At the r²SCAN level, rhombohedral NiAl [#166] shows a density of states within about 0.2 eV of the Fermi energy of 0.374 states/eV per atom and a mean carrier speed at the Fermi energy of 6.714 10⁵ m/s.
At the GGA-PBE level, trigonal InCuAu2 [#156] (remark: doubtful) shows a density of states within about 0.2 eV of the Fermi energy of 0.248 states/eV per atom.
At the DFT-LDA level, rocksalt hafnium nitride (at p = 3 GPa) shows a density of states within about 0.2 eV of the Fermi energy of 0.290 states/eV per atom and a mean carrier speed at the Fermi energy of 11.34 10⁵ m/s.
According to GGA-PBE, hcp thallium has a density of states within about 0.2 eV of the Fermi energy of 0.449 states/eV per atom and a mean carrier speed at the Fermi energy of 10.51 10⁵ m/s.
At the GGA-PBE level, tetragonal MoTaNb [#107] shows a density of states within about 0.2 eV of the Fermi energy of 0.934 states/eV per atom and a mean carrier speed at the Fermi energy of 4.977 10⁵ m/s.
According to GGA-PBE, B32 InNa has a density of states within about 0.2 eV of the Fermi energy of 0.255 states/eV per atom and a mean carrier speed at the Fermi energy of 7.460 10⁵ m/s.
At the r²SCAN level, tetragonal CoNiSi2 [#123] (at the lattice parameters of RuCoSi2) shows a density of states within about 0.2 eV of the Fermi energy of 0.555 states/eV per atom, a mean carrier speed at the Fermi energy of 3.978 10⁵ m/s, a Drude plasma energy ħω_p averaged over directions of 5.343 eV, a basal-plane Drude plasma energy ħω_p of 5.584 eV, an intraband plasma energy for polarisation parallel to the c axis of 4.826 eV and a mean ρ0 × λ over crystal directions of 8.875 10⁻¹⁶ Ω m².
At the GGA-PBEsol level, Pd3Pb [Pm-3m] shows a density of states within about 0.2 eV of the Fermi energy of 0.326 states/eV per atom, a mean carrier speed at the Fermi energy of 2.217 10⁵ m/s, a G_Hill of 55.01 GPa, an aggregate Young's modulus Y (VRH) of 148.1 GPa, an elastic tensor component C11 of 212.0 GPa and an elastic tensor component C12 of 133.9 GPa.
At the r²SCAN level, tetragonal WSiC2 [#115] shows a density of states within about 0.2 eV of the Fermi energy of 0.663 states/eV per atom, a mean carrier speed at the Fermi energy of 4.128 10⁵ m/s, a Drude plasma energy ħω_p averaged over directions of 5.734 eV, a basal-plane Drude plasma energy ħω_p of 5.944 eV, an intraband plasma energy for polarisation parallel to the c axis of 5.289 eV and a mean ρ0 × λ over crystal directions of 7.601 10⁻¹⁶ Ω m².
According to vdW-DF, orthorhombic WNb [#67] has a density of states within about 0.2 eV of the Fermi energy of 0.670 states/eV per atom and a mean carrier speed at the Fermi energy of 5.879 10⁵ m/s.
According to r²SCAN, rocksalt scandium monosulfide [#225] has a density of states within about 0.2 eV of the Fermi energy of 0.518 states/eV per atom, a mean carrier speed at the Fermi energy of 7.495 10⁵ m/s, a Drude plasma energy ħω_p averaged over directions of 6.708 eV and a mean ρ0 × λ over crystal directions of 8.602 10⁻¹⁶ Ω m².
At the GGA-PBEsol level, trigonal MoWHfC3 [#156] shows a density of states within about 0.2 eV of the Fermi energy of 0.470 states/eV per atom, a G_Hill of 167.4 GPa, an aggregate Young's modulus Y (VRH) of 429.6 GPa, an elastic tensor component C11 of 563.1 GPa, an elastic tensor component C12 of 175.0 GPa and an elastic tensor component C13 of 248.6 GPa.
According to r²SCAN, orthorhombic nickel monoboride (NiB) [#63] (at p = 12 GPa) has a density of states within about 0.2 eV of the Fermi energy of 0.252 states/eV per atom and a mean carrier speed at the Fermi energy of 5.285 10⁵ m/s.
According to r²SCAN, rhombohedral TiHfC [#160] has a density of states within about 0.2 eV of the Fermi energy of 0.610 states/eV per atom, a mean carrier speed at the Fermi energy of 3.247 10⁵ m/s, a Drude plasma energy ħω_p averaged over directions of 3.829 eV, a basal-plane Drude plasma energy ħω_p of 4.130 eV, an intraband plasma energy for polarisation parallel to the c axis of 3.140 eV and a mean ρ0 × λ over crystal directions of 12.58 10⁻¹⁶ Ω m².
At the DFT-LDA level, orthorhombic Cu2Ni [#71] shows a density of states within about 0.2 eV of the Fermi energy of 0.532 states/eV per atom and a mean carrier speed at the Fermi energy of 4.913 10⁵ m/s.
At the DFT-LDA level, tetragonal Pd2SrSi2 [#139] (at the lattice parameters of SrAg2Si2) shows a density of states within about 0.2 eV of the Fermi energy of 0.536 states/eV per atom.
According to r²SCAN, trigonal NbTiC [#156] has a density of states within about 0.2 eV of the Fermi energy of 0.943 states/eV per atom, a mean carrier speed at the Fermi energy of 2.703 10⁵ m/s, a Drude plasma energy ħω_p averaged over directions of 4.267 eV, a basal-plane Drude plasma energy ħω_p of 4.296 eV, an intraband plasma energy for polarisation parallel to the c axis of 4.208 eV and a mean ρ0 × λ over crystal directions of 8.342 10⁻¹⁶ Ω m².
At the GGA-PBE level, tetragonal indium (In) [#139] (at p = 0.5 GPa) shows a density of states within about 0.2 eV of the Fermi energy of 0.466 states/eV per atom, a mean carrier speed at the Fermi energy of 14.47 10⁵ m/s, a Drude plasma energy ħω_p averaged over directions of 10.16 eV, a basal-plane Drude plasma energy ħω_p of 10.27 eV, an intraband plasma energy for polarisation parallel to the c axis of 9.947 eV and a mean ρ0 × λ over crystal directions of 7.413 10⁻¹⁶ Ω m². As measured, In (I4/mmm) at ambient pressure has a plasma energy of 10.9 eV (unrestricted Drude plus two-Lorentz fit).
According to r²SCAN, rhombohedral VMoHfC2 [#160] has a density of states within about 0.2 eV of the Fermi energy of 0.290 states/eV per atom, a G_Hill of 142.9 GPa, an aggregate Young's modulus Y (VRH) of 356.6 GPa, an elastic tensor component C11 of 444.5 GPa, an elastic tensor component C12 of 112.7 GPa and an elastic tensor component C13 of 137.4 GPa.
At the optB88-vdW level, hexagonal Sn3Ag [#187] shows a density of states within about 0.2 eV of the Fermi energy of 0.482 states/eV per atom.
At the r²SCAN level, orthorhombic Sn2CuAg [#25] shows a density of states within about 0.2 eV of the Fermi energy of 0.344 states/eV per atom, a Drude plasma energy ħω_p averaged over directions of 7.364 eV and a mean ρ0 × λ over crystal directions of 11.04 10⁻¹⁶ Ω m².
According to r²SCAN, TiNbC2 [R-3m] has a density of states within about 0.2 eV of the Fermi energy of 0.304 states/eV per atom and a mean carrier speed at the Fermi energy of 6.516 10⁵ m/s.
At the GGA-PBEsol level, palladium (Pd) (-3% biaxial strain in (001), no Poisson relaxation) shows a density of states within about 0.2 eV of the Fermi energy of 1.966 states/eV per atom, a mean carrier speed at the Fermi energy of 3.207 10⁵ m/s, a Drude plasma energy ħω_p averaged over directions of 8.014 eV, a basal-plane Drude plasma energy ħω_p of 8.026 eV, an intraband plasma energy for polarisation parallel to the c axis of 7.989 eV and a mean ρ0 × λ over crystal directions of 3.775 10⁻¹⁶ Ω m². When unstrained Pd (Fm-3m) is measured, the plasma energy is 6.5 eV (crystalline, Drude fit) and the plasma energy is 5.67 eV (from infrared Drude fit, optical).
At the GGA-PBEsol level, D022 niobium trialuminide [#139] (+2% [110] uniaxial strain) shows a density of states within about 0.2 eV of the Fermi energy of 0.134 states/eV per atom, a Drude plasma energy ħω_p averaged over directions of 1.604 eV, a mean ρ0 × λ over crystal directions of 70.38 10⁻¹⁶ Ω m², a strain energy per atom of 5.750 meV atom⁻¹ and a uniaxial normal stress (compression negative) of 5.724 GPa.
According to r²SCAN, Nb4Si2CN [P-3m1] has a density of states within about 0.2 eV of the Fermi energy of 0.364 states/eV per atom, a G_Hill of 101.3 GPa, an aggregate Young's modulus Y (VRH) of 263.1 GPa, an elastic tensor component C11 of 290.2 GPa, an elastic tensor component C12 of 158.5 GPa and an elastic tensor component C13 of 184.5 GPa.
According to GGA-PBEsol, cubic MgY [#221] (at the lattice parameters of YZn) has a density of states within about 0.2 eV of the Fermi energy of 0.961 states/eV per atom, a mean carrier speed at the Fermi energy of 3.190 10⁵ m/s, a Drude plasma energy ħω_p averaged over directions of 3.749 eV and a mean ρ0 × λ over crystal directions of 12.54 10⁻¹⁶ Ω m².
According to rSCAN, bcc tin [#229] has a density of states within about 0.2 eV of the Fermi energy of 0.555 states/eV per atom, a mean carrier speed at the Fermi energy of 15.44 10⁵ m/s and an energy relative to the diamond cubic phase of 251.1 meV atom⁻¹.
At the r²SCAN level, cubic SnPd3 [#221] (at the lattice parameters of Ni3Sn) shows a density of states within about 0.2 eV of the Fermi energy of 0.232 states/eV per atom and a mean carrier speed at the Fermi energy of 3.669 10⁵ m/s.
At the revPBE level, tetragonal IrLaSi3 [#107] shows a density of states within about 0.2 eV of the Fermi energy of 0.320 states/eV per atom.
At the revPBE level, Al2N [I41/amd] shows a density of states within about 0.2 eV of the Fermi energy of 0.386 states/eV per atom.
According to AM05, WC-type niobium nitride [#187] (at p = 3 GPa) has a density of states within about 0.2 eV of the Fermi energy of 0.119 states/eV per atom, a Drude plasma energy ħω_p averaged over directions of 1.708 eV, a basal-plane Drude plasma energy ħω_p of 1.823 eV, a mean ρ0 × λ over crystal directions of 54.87 10⁻¹⁶ Ω m², a (ρλ)_ab of 49.12 10⁻¹⁶ Ω m² and a c-axis resistivity–mean free path product of 71.64 10⁻¹⁶ Ω m². In experiments on NbN (Fm-3m), the plasma energy is 8.89 eV (film, Drude-Lorentz fit to a published dielectric function).
According to GGA-PBE, L12 scandium trialuminide [#221] (ε_biax = +1.6% in the (111) plane) has a density of states within about 0.2 eV of the Fermi energy of 0.349 states/eV per atom, a mean carrier speed at the Fermi energy of 6.775 10⁵ m/s, a strain energy per atom of 5.045 meV atom⁻¹ and an average in-plane stress (tensile positive) of 2.862 GPa.